Computed values

trigonal ordered In0.5Al0.5N (P3m1) (ε_[1-100] = -1.6%, uniaxial) was studied in PET-MAD-S 1.6 (machine-learned potential), where its average κL at 300 K equals 97.78 W/m-K, its basal-plane (⊥ c) lattice thermal conductivity at T = 300 K equals 108.3 W/m-K, its κL along the c axis at 300 K equals 76.73 W/m-K and its isotropic average of the lattice thermal conductivity tensor at 300 K in the absence of isotopic disorder equals 99.00 W/m-K. orthorhombic ordered ZnS0.5Se0.5 (Pmn2_1) was studied in PET-OMat-S (machine-learned potential), where its average κL at 300 K equals 13.54 W/m-K and its isotropic average of the lattice thermal conductivity tensor at 300 K in the absence of isotopic disorder equals 14.11 W/m-K. Within r2SCAN, trigonal NaTlS (P3m1) is found to have an average κL at 300 K of 1.374 W/m-K, a basal-plane (⊥ c) lattice thermal conductivity at T = 300 K of 1.670 W/m-K, a κL along the c axis at 300 K of 0.781 W/m-K and an isotropic average of the lattice thermal conductivity tensor at 300 K in the absence of isotopic disorder of 1.375 W/m-K. Experiment gives WS2 (P63/mmc) a thermal conductivity of 53 W/(m K) (bilayer), a thermal conductivity of 124 W/(m K) (in the basal plane, 295 K) and a thermal conductivity of 2.9 W/(m K) (along c, 295 K, frequency-domain thermoreflectance). 2H-WS2 (P6_3/mmc) was studied in PET-OMat-S+D3(BJ) (machine-learned potential), where its average κL at 300 K equals 128.7 W/m-K, its basal-plane (⊥ c) lattice thermal conductivity at T = 300 K equals 191.7 W/m-K, its κL along the c axis at 300 K equals 2.592 W/m-K and its isotropic average of the lattice thermal conductivity tensor at 300 K in the absence of isotopic disorder equals 179.7 W/m-K. trigonal CsK2Nb3O9 (P3m1) was studied in r2SCAN, where its average κL at 300 K equals 4.657 W/m-K, its basal-plane (⊥ c) lattice thermal conductivity at T = 300 K equals 5.064 W/m-K, its κL along the c axis at 300 K equals 3.842 W/m-K and its isotropic average of the lattice thermal conductivity tensor at 300 K in the absence of isotopic disorder equals 4.666 W/m-K. In the lab, unstrained CuSbS2 (Pnma) shows a thermal conductivity of 1.5 W/(m K) (300 K). chalcostibite CuSbS2 (ε_[001] = -1%, uniaxial) was studied in PET-OMat-S (machine-learned potential), where its average κL at 300 K equals 2.570 W/m-K and its isotropic average of the lattice thermal conductivity tensor at 300 K in the absence of isotopic disorder equals 2.576 W/m-K. Measurements on unstrained AlP (F-43m) find a thermal conductivity of 0.9 W/(cm K) (300 K). Measurements on unstrained AlP (zincblende, F-43m) find a thermal conductivity of 0.9 W/(cm K), or 90 W/(m K) and a thermal conductivity of 90 W/(m K) (298 K). tetragonal AlP (P4_2/mnm) (ε_[001] = +3%, uniaxial) was studied in PET-OMAD-S (machine-learned potential), where its average κL at 300 K equals 38.18 W/m-K, its basal-plane (⊥ c) lattice thermal conductivity at T = 300 K equals 32.24 W/m-K, its κL along the c axis at 300 K equals 50.07 W/m-K and its isotropic average of the lattice thermal conductivity tensor at 300 K in the absence of isotopic disorder equals 38.18 W/m-K. Within PET-OMat-S (machine-learned potential), tetragonal SrCu2O2 (I4_1/amd) (ε_[001] = +1%, uniaxial) is found to have an average κL at 300 K of 2.032 W/m-K, a basal-plane (⊥ c) lattice thermal conductivity at T = 300 K of 1.957 W/m-K, a κL along the c axis at 300 K of 2.184 W/m-K and an isotropic average of the lattice thermal conductivity tensor at 300 K in the absence of isotopic disorder of 2.037 W/m-K.